Crystal	Space group	Case	Functional	Remark	Result	experiment
alpha-GeTe	-	+3% (0001) biaxial strain	PBE	-	energy relative to the unstrained cell 12.65 meV/atom; mean in-plane stress, positive in tension 2.437 GPa	-
BaSrTi$_2$O$_6$	P4/mmm	+3% biaxial strain parallel to (001), zero out-of-plane strain	PBEsol	-	energy relative to the unstrained cell 26.30 meV/atom; mean in-plane stress, positive in tension 11.04 GPa	-
Al$_2$Se$_3$	R3	-	GW (G0W0 from PBE)	-	calculated smallest direct gap 2.453 eV	Al2Se3 (defect wurtzite, P63mc): band gap = 3.1 eV (300 K)
WMnO4	Cmmm	-	HSE06	-	net magnetic moment 0.79 μB per atom	-
NiIn2O4	I4/mmm	-	WC	-	density of states within about 0.2 eV of the Fermi level 0.254 states/eV per atom; spin polarisation near the Fermi level -32.35 %; largest spin moment on one atom 0.446 μB	-
GeBiSbTe4	-	sheet	PBE	-	lattice constant a 4.324 Å; mean distance to the nearest neighbour 3.025 Å; height between the outermost atoms 10.96 Å; shortest distance from Bi to its first shell of neighbours 3.058 Å; longest distance from Bi to its first shell of neighbours 3.283 Å	-
TaRuN$_2$	P6$_3$/mmc	-	PBEsol	-	density 12.65 g/cm³; mean distance to the nearest neighbour 2.173 Å; lattice constant a 2.934 Å; lattice constant c 10.92 Å; mean distance from the Ta site to its 6 nearest neighbours 2.170 Å	-
NbTiMo$_2$Si$_8$	Pm	-	r²SCAN	-	formation energy -0.26 eV per atom	-
Zr$_3$Si$_3$N$_8$	R3	-	rev-vdW-DF2	doubtful: it includes the strain energy of another functional's geometry	formation energy -1.27 eV per atom	-
TiP-type ZrAs	P63/mmc	-	LDA	-	calculated band gap 0.00 eV	band gap = 0 eV (metallic, no gap)
Ba$_2$FeVO$_6$	Pmm2	-2.4% axial strain in the [100] direction	PBEsol	-	lattice constant a 3.785 Å; lattice constant b 8.142 Å; lattice constant c 4.023 Å; density 6.396 g/cm³; mean distance to the nearest neighbour 2.026 Å; shortest distance from V to its first shell of neighbours 1.705 Å	-
AlN	-	-	rev-vdW-DF2	-	calculated smallest direct gap 4.188 eV	band gap = 6.0 eV (wurtzite, 300 K)
Co$_3$Pt$_2$Cu$_3$	P$\bar{4}$m2	+2.25% axial strain in the [001] direction	MACE-MPA-0 (machine-learned potential)	-	energy relative to the unstrained cell 2.420 meV/atom; uniaxial stress, positive in tension 2.799 GPa	-
CrFeCoAg	F$\bar{4}$3m	-	PET-OMat-S (machine-learned potential)	-	volume 14.0 Å³ per atom	-
ZnSnO$_3$	C2/m	-	PBEsol	-	calculated smallest direct gap 1.493 eV	ZnSnO3 (R-3): band gap = 3.7 eV (powder, optical absorption)
RbInZr$_2$O$_6$	I$\bar{4}$2m	pressurized to 4 GPa	revPBE	without LO-TO splitting	highest zone-center phonon frequency 761 cm⁻¹	-
PbSrTi$_2$O$_6$	Fm$\bar{3}$m	-	HSEsol	-	calculated band gap 3.08 eV	Pb0.5Sr0.5TiO3 (alloy): optical gap = 3.55 eV (film)
MgCo$_6$Ge$_6$	P6/mmm	-	r²SCAN	-	density of states within about 0.4 eV of the Fermi level 0.438 states/eV per atom	-
zinc-blende BN	-	-3% axial strain in the [111] direction	CHGNet 0.3.0 (machine-learned potential)	-	volume 5.8 Å³ per atom	unstrained BN (F-43m): volume = 5.91 Å³/atom (diffraction)
BiMnSe$_3$	C2/m	-	rev-vdW-DF2	-	mean distance from the Se site to its 2 nearest neighbours 2.481 Å	-
TlGaSeTe	P4/mbm	-	PBE0@PBE	-	calculated band gap 1.43 eV	-
InGaS2	-	sheet	HSE06@PBE	-	calculated smallest direct gap 3.052 eV	-
ordered Ge$_{0.5}$Si$_{0.5}$O$_2$	Cmmm	+2.4% (001) biaxial strain	PBEsol	-	lowest optical phonon at the zone centre (negative if imaginary) 187.7 cm⁻¹; mean electronic relative permittivity 3.947	-
cubic BaZrO$_3$	Pm$\bar{3}$m	-	GW (G0W0 from PBE)	-	calculated band gap 4.60 eV	band gap = 4.8 eV (cubic perovskite, powder, UV-visible spectroscopy)